Crystal  Symmetry  experiment  Method  Calculated VBM–CBM gap [eV]
LiMg2SbP  Cmcm, no. 63  -  rev-vdW-DF2  0.00
CsRbIr2Ta2O12  Imm2, no. 44  -  HSE06 hybrid DFT  1.42
CaSc4O6 (calcium scandium oxide)  C2/m, no. 12  -  r2SCAN meta-GGA  0.00
K2BaAs6  Pa-3  -  HSE06 hybrid DFT  0.70
CsLiMoO4 (cesium lithium molybdenum oxide)  F-43m, no. 216  optical gap 4.2 eV (single crystal, optical absorption edge)  r2SCAN meta-GGA  4.91
MgAl2O4 (magnesium aluminum oxide)  Imma, no. 74  -  r2SCAN meta-GGA  5.65
Ag2CdSnTe4 (silver cadmium tin telluride)  I-4, no. 82  -  r2SCAN meta-GGA  0.32
monoclinic GaAlO3  C2/m, no. 12  GaAlO3 (alloy, R-3c): band gap 6.45 eV (film, XPS energy-loss onset)  HSE06 hybrid DFT  5.14
BaAgTeF  P4/nmm, no. 129  -  r2SCAN meta-GGA  2.07
Pb2TiPoO6  C2/m  -  HSE06 hybrid DFT  2.71
AgZnIn4 intermetallic  I422, no. 97  -  r2SCAN meta-GGA  0.00
ordered Ga0.2Al0.8As  I-4, no. 82  -  HSE06 hybrid DFT  2.07
V6Bi intermetallic  P4/nmm, no. 129  -  r2SCAN meta-GGA  0.00
Cr2IrB6 (chromium iridium boride)  Cmcm, no. 63  -  HSE06 hybrid DFT  0.00
TaOBr3  P4_2/mnm, no. 136  -  DD-RSH-CAM with spin-orbit coupling  4.36
ordered ZnSe0.2S0.8  I-4m2, no. 119  -  HSE06 hybrid DFT  2.96
BeTe (beryllium telluride)  P6_3/mmc, no. 194  BeTe (F-43m): band gap 2.8 eV (indirect)  HSE06+D3  0.00
Cs2WO4 (cesium tungsten oxide)  Pnma, no. 62  -  r2SCAN meta-GGA  5.53
Al2SeS2  P3m1, no. 156  -  HSE06+D3  1.74
InBO2  R3c, no. 161  -  TASK  1.99
MgSiAs2  C222, no. 21  MgSiAs2 (I-42d): band gap 1.83 eV  HSE06 hybrid DFT  1.58
PdPtS2 (palladium platinum sulfide)  I4_122, no. 98  -  HSE06 hybrid DFT  1.27
Mo2O3(PO4)2  Fmm2, no. 42  -  r2SCAN meta-GGA  1.87
HfNb3C3N  P4mm, no. 99  -  r2SCAN meta-GGA  0.00
Ca3YO4 (calcium yttrium oxide)  C2/m, no. 12  -  r2SCAN meta-GGA  0.00
MnFeB6 (manganese iron boride)  P-6m2, no. 187  -  r2SCAN meta-GGA  0.00
Bi2TeS2  R-3m  -  HSE06 hybrid DFT  1.32
Cs8ZnIn10 intermetallic  P4/nnc, no. 126  -  DD-r2SCANH with r2SCAN's spin-orbit coupling  0.50
CuBe3GaO5  R3m  -  HSE06 hybrid DFT  3.75
MgHgSi2As4  I-4, no. 82  -  G0W0 with spin-orbit coupling  1.53
SrLaTiTaO4N2  P1, no. 1  -  HSE06 hybrid DFT  2.38
RbMoBr4 (rubidium molybdenum bromide)  P2_1/c, no. 14  -  HSE06 hybrid DFT  3.43